Simulation summary

TASK gives M-type LuTaO4 in C2/c a calculated largest gap near EF of 5.247 eV and a calculated ε(lowest unoccupied) − ε(highest occupied) of 5.247 eV.
When Sb2Se3 (orthorhombic, Pbnm setting, Pnma) is measured, the ionisation energy is 5.13 eV ((100) face, XPS valence band edge and secondary electron cut-off). PBEsol predicts that a (010)-oriented surface of Sb2Se3 in P21/m (film 8.0 angstroms in thickness) has an ionization energy of 5.03 eV.
HSE06 gives AgCd2InS4 in I-42m a calculated largest gap near EF of 1.743 eV and a calculated ε(lowest unoccupied) − ε(highest occupied) of 1.743 eV.
PBEsol predicts that KCuCl2 in R-3m has an a-axis length of 4.838 Å, a c lattice constant of 20.88 Å, a crystal density of 2.043 g/cm^3, a mean NN distance of 2.338 Å and a closest atom–atom distance of 2.075 Å.
HSE06+D3 predicts that PtSeS in P2/m has a ΔH_mix relative to PtS2 (R-3m) and PtSe2 (R-3m) of 5.158 meV per atom.
HSE06 gives Ba2SH2 in P-3m1 a calculated largest gap near EF of 3.075 eV and a calculated ε(lowest unoccupied) − ε(highest occupied) of 3.075 eV.
HSE06 predicts that a lutetium-for-scandium substitution (site 1 of 2) in Sc4In3N7 in R3 (with 12.5% lutetium) has a calculated largest gap near EF of 3.012 eV and a calculated ε(lowest unoccupied) − ε(highest occupied) of 3.012 eV.
HSE06 gives Na substituting for Sr in Sr2MgAg3Bi4 in C222 (1 in 6) a density of electronic states g(E) within roughly 0.4 eV on either side of the Fermi level of 0.129 states/eV per atom.